Calculated properties

Ga6PN5 [P31m], +1.5% biaxial strain in the (0001) plane / GFN1-xTB (tight binding) / mean atomic volume 14.7 Å³/atom
manganese chromite (MnCr2O4) [I41md] / PET-OMat-S (machine-learned potential) (remark: doubtful) / mean atomic volume 11.4 Å³/atom; vs lab value: MnCr2O4 (Fd-3m): volume 10.72 Å³/atom (diffraction)
TaNb2AsO10 [Pm] / vdW-DF-C09 / mean atomic volume 13.5 Å³/atom
ordered In1.5Al0.5O3 [R3], +2.4% (0001) biaxial strain / GGA-PBE / mean atomic volume 12.3 Å³/atom
Co3NiSi8 [C2/m], +1% (001) biaxial strain / GGA-PBEsol / mean atomic volume 12.7 Å³/atom
manganese selenide (MnSe) [Cmcm] / MACE-MPA-0 (machine-learned potential) (remark: doubtful) / mean atomic volume 20.1 Å³/atom; vs lab value: MnSe (P63mc): volume 24.70 Å³/atom (diffraction)
Al4P3As [Cm], -2.4% uniaxial strain along [010] / GFN1-xTB (tight binding) / mean atomic volume 21.2 Å³/atom
YSc4N5 [R-3m], -0.5% uniaxial strain along [0001] / MACE-MPA-0+D3(BJ) (machine-learned potential) / mean atomic volume 11.8 Å³/atom
WAlN2 [P3m1] / SevenNet-0 (machine-learned potential) / mean atomic volume 11.6 Å³/atom
MgCdSe2 [P3m1], P3m1 order with 38% unlike pairs / PET-OMat-S (machine-learned potential) / mean atomic volume 28.4 Å³/atom
Ru2Ge [P63/mmc], at 4.5 GPa / MACE-MPA-0 (machine-learned potential) / mean atomic volume 13.9 Å³/atom
ordered Si0.5Ge0.5 [P63/mmc] / MS2 / mean atomic volume 17.6 Å³/atom
CaH2GeO4 [I-42d] / r²SCAN / mean atomic volume 10.2 Å³/atom
MnFeCo2Ni4 [Pmm2], uniaxially strained by +3.6% along [001] / MACE-MPA-0 (machine-learned potential) / mean atomic volume 11.5 Å³/atom
SnSiGe2 [Pm] / GGA-PBEsol / mean atomic volume 24.6 Å³/atom
SnSi3C2Ge2 [P3m1], +2% biaxial strain in the (0001) plane / PET-MAD-S 1.6 (machine-learned potential) / mean atomic volume 17.4 Å³/atom
Na3SbO4 [P-43n] / PW91 / mean atomic volume 15.9 Å³/atom; vs lab value: Na3SbO4 (P2/c): volume 12.21 Å³/atom (diffraction)
brannerite-type zinc metavanadate, at 8 GPa / GGA-PBEsol / mean atomic volume 10.2 Å³/atom; vs lab value: ZnV2O6 (C2) at ambient pressure: volume 11.07 Å³/atom (diffraction)
PbSi2N4 [Pm], at 10 GPa / PET-OMat-S (machine-learned potential) / mean atomic volume 11.7 Å³/atom
beta-Sb2Te3 [C2/m] / MACE-MPA-0+D3(BJ) (machine-learned potential) / mean atomic volume 30.7 Å³/atom; vs lab value: Sb2Te3 (R-3m): volume 31.97 Å³/atom (302 K, diffraction)
NiCuAl2 [P4/mmm] / GGA-PBE / mean atomic volume 12.7 Å³/atom
ordered Hf0.75Zr0.25 [Pmm2], +1.2% (010) biaxial strain / GGA-PBEsol / mean atomic volume 22.2 Å³/atom
Sc2Ge2Te5 [P-3m1], -1.6% (10-10) biaxial strain / LDA / mean atomic volume 26.5 Å³/atom
CsCl-type cesium auride / r²SCAN / mean atomic volume 39.2 Å³/atom; vs lab value: volume 38.60 Å³/atom (293 K, diffraction)
RbOs2O6 [Fd-3m], +3% biaxial strain in the (001) plane / GGA-PBEsol / mean atomic volume 14.9 Å³/atom; vs lab value: unstrained RbOs2O6 (Fd-3m): volume 14.34 Å³/atom (2 K, diffraction)
Ti2InC MAX phase / PW91 / mean atomic volume 15.2 Å³/atom
low cristobalite (silica), +2.4% (001) biaxial strain / revPBE+D3(BJ) / mean atomic volume 13.6 Å³/atom; vs lab value: unstrained SiO2 (P41212): volume 14.35 Å³/atom (diffraction)
ordered Mo0.375W0.625N [C2/m], uniaxially strained by +1.2% along [001] / MACE-MPA-0 (machine-learned potential) / mean atomic volume 10.0 Å³/atom
WMo [Cmme], at 12 GPa / EAM (force field) / mean atomic volume 15.2 Å³/atom
PtNiGeSi [Pmn21], +0.8% (100) biaxial strain / PET-MAD-S 1.6 (machine-learned potential) / mean atomic volume 14.4 Å³/atom
SbVAs2F2 [P-6m2] / rev-vdW-DF2 / mean atomic volume 17.2 Å³/atom
CdZnSe2 [P3m1], +1% biaxial strain in the (0001) plane / GGA-PBE / mean atomic volume 26.8 Å³/atom